DFT results

compound & space group & experiment & theory & remark & result \\
\hline
Fe$_2$O$_9$Se$_3$ & No. 176 & a = 7.872, c = 7.326 Å (293 K, diffraction) & revPBE+D3 & D3 may have made this false & lattice constant a 7.849 Å; lattice constant c 7.432 Å \\
B1 AgBr & - & C44 = 7.2 GPa (single crystal, 293 K, ultrasonic) & rVV10 & - & elastic constant C33 68.5 GPa; elastic constant C44 7.0 GPa; elastic constant C66 7.0 GPa \\
Ge$_3$O$_{11}$Pb$_5$ & No. 143 & C33 = 94.2 GPa (298 K, ultrasonic), C44 = 22.3 GPa (298 K, ultrasonic), C66 = 21.1 GPa (298 K, ultrasonic) & RPBE & - & elastic constant C33 44.2 GPa; elastic constant C44 13.4 GPa; elastic constant C66 16.0 GPa \\
Heusler GaHfNi$_2$ & - & - & r²SCAN & - & energy of formation -0.57 eV per atom \\
alpha-MnMoO$_4$ & No. 12 & - & rVV10 & in its own antiferromagnetic order & net moment 0.00 μB per atom \\
cyclohexasulfur (S) & - & a = 10.818, c = 4.28 Å (rhombohedral S6, hexagonal axes) & optB86b-vdW & - & lattice constant a 10.639 Å; lattice constant c 4.180 Å \\
FeGe$_3$K$_2$Se$_8$ & No. 4 & - & PBE & - & lattice constant a 7.551 Å; lattice constant b 12.924 Å; lattice constant c 17.879 Å; cell angle β 97.01 degrees \\
HPd & No. 225 & bulk modulus = 159 GPa (X-ray diffraction to 100 GPa) & PBE0 & - & bulk modulus 188 GPa \\
Al$_2$FeO$_4$ spinel & - & volume = 9.69 Å³/atom (diffraction) & revTPSS & - & volume 9.7 Å³ per atom \\
AsCNb$_2$ MAX phase & - & - & LDA & - & elastic constant C33 369 GPa; elastic constant C44 189 GPa; elastic constant C66 122 GPa \\
rock-salt BaO & Fm-3m & zone-centre TO phonon = 132 cm⁻¹ (cubic) & HSE06 & - & TO phonon at Γ 95.8 cm⁻¹ \\
FeB-type BMn & No. 62 & volume = 8.58 Å³/atom (diffraction) & r2SCAN+D3 & - & volume 8.2 Å³ per atom \\
stannite-type CoCu$_2$S$_4$Sn & - & - & r²SCAN & - & energy of formation -0.47 eV per atom \\
zircon-type O$_4$PYb & - & - & HSE06+D3 & - & net moment 0.17 μB per atom \\
huntite-type Al$_3$B$_4$O$_{12}$Y & - & C33 = 270.9 GPa (295 K, ultrasonic pulse-echo), C44 = 74.9 GPa (295 K, ultrasonic pulse-echo) & PBE0 & - & elastic constant C33 273 GPa; elastic constant C44 74.5 GPa; elastic constant C66 102 GPa \\
AlN$_3$Ti$_4$ MAX phase & - & bulk modulus = 216 GPa (powder, synchrotron X-ray diffraction in a diamond anvil cell to 55 GPa) & vdW-DF-cx & - & bulk modulus 210 GPa \\